Crystal & Symmetry & System & Functional & Remark & Result & experiment \\
\hline
tetragonal Pr2ZrO2 & I4/mmm & - & r²SCAN & doubtful: it relaxed to a cell whose proportions differ from the given one's by over 8% & density of states N(E) averaged over approximately EF ± 0.2 eV 1.093 states/eV per atom; spin polarization ratio near the Fermi energy 80.61 %; largest on-site spin moment 2.024 μ_B & - \\
B2 IrAl & Pm-3m & - & MACE-MPA-0 (machine-learned potential) & without LO-TO splitting & highest phonon wavenumber at q = 0 (without LO–TO splitting) 256 cm-1 & - \\
triclinic C30H16N9 & P-1 & pressurized to 2 GPa & rVV10 & doubtful & V/N 10 Å³/atom & C30H16N9 (P-1) at ambient pressure: volume = 11.43 Å³/atom (100 K, diffraction) \\
hexagonal SrLiSb & P6_3/mmc & - & HSE & - & V/N 28 Å³/atom & SrLiSb (Pnma): volume = 27.29 Å³/atom (diffraction) \\
orthorhombic NaBiSn2O6 & Cmm2 & - & PBE0 & - & calculated band-gap energy 3.7 eV & - \\
MoV3S4Se4 & P3m1 & - & r²SCAN+rVV10 & - & net magnetic moment μ 0.3 Bohr magnetons per atom & - \\
tetragonal MoRu4Cu & I422 & - & PET-OMat-S (machine-learned potential) & - & lowest q = 0 optical phonon frequency ν_opt (minus sign if imaginary) 28.76 cm-1 & - \\
orthorhombic plutonium monosilicide (PuSi) & Pnma & - & r²SCAN & - & net magnetic moment μ 3.0 Bohr magnetons per atom & saturation moment per atom = 0.165 μB (saturation magnetisation) \\
hexagonal zirconium disulfide (ZrS2) & P6_3mc & +0.5% biaxial strain parallel to (0001) & SCAN+rVV10 & - & electron band mass 0.74 m_0 & - \\
PdSe2 & C2/m & - & GGA-PBEsol & - & shortest Se–X distance (X in the first shell) 2.514 Å; maximum first-shell bond length around selenium 2.515 Å & - \\
tetragonal CuFe2CoNi & P4mm & - & HISS & - & calculated band-gap energy 0.0 eV & - \\
monoclinic RuInO4 & P2_1/c & +3% biaxial strain parallel to (001) & PBEsol+DMFT & - & highest long-lived on-site d-electron moment in the paramagnetic (PM) phase 2.314 μ_B; largest instantaneous d-electron local moment 2.649 μ_B & - \\
orthorhombic NbPdSi & Pnma & +1% biaxial strain parallel to (001) & r²SCAN+SOC & - & density of states N(E) averaged over approximately EF ± 0.4 eV 0.526 states/eV per atom & - \\
rhombohedral ordered PbS0.5Te0.5 & R3m & +0.5% biaxial strain parallel to (0001) & GGA-PBEsol & - & elastic strain energy 0.307 meV atom⁻¹; mean biaxial stress (tension positive) 0.353 GPa & - \\
InC4O2F2 & P-1 & - & HSE & - & calculated minimum direct band gap 2.126 eV & - \\
HfMn2Ni9 & I4/mmm & I4/mmm order with 67% unlike pairs & r²SCAN & - & mass per unit volume 9.671 g/cm³; average nearest-neighbor distance 2.521 Å; lattice constant a 5.099 Å; c 21.57 Å & - \\
tetragonal AuAg & P4/nmm & - & PET-MAD-S 1.6 (machine-learned potential) & - & total-energy difference E − E_P21/m 39.33 meV atom⁻¹ & - \\
tetragonal V4Fe4Co & I4/mmm & - & r²SCAN & doubtful & V/N 12 Å³/atom & - \\
orthorhombic CaCd & Pnma & - & optPBE-vdW & - & V/N 30 Å³/atom & - \\
monoclinic Na6H4ClF & C2/m & - & r²SCAN+D3(BJ) & - & formation energy per atom -1.0 eV atom⁻¹ & - \\
trigonal ordered Sc4.5Al1.5N & P-3m1 & (0001) in-plane biaxial strain of +3%, no out-of-plane cell relaxation & GGA-PBEsol & - & density of states N(E) averaged over approximately EF ± 0.4 eV 0.798 states/eV per atom; elastic strain energy 22.06 meV atom⁻¹; mean biaxial stress (tension positive) 6.167 GPa & - \\
tetragonal Sr4Al5La & P4/mmm & - & optB88-vdW & - & density of states N(E) averaged over approximately EF ± 0.2 eV 0.609 states/eV per atom & - \\
tetragonal Hf3TaNi4 & P4/mmm & - & GGA-PBEsol & - & calculated band-gap energy 0.0 eV & - \\
Hg2Pb4SeTe5 & P3m1 & - & HSE & - & calculated minimum direct band gap 0.806 eV & - \\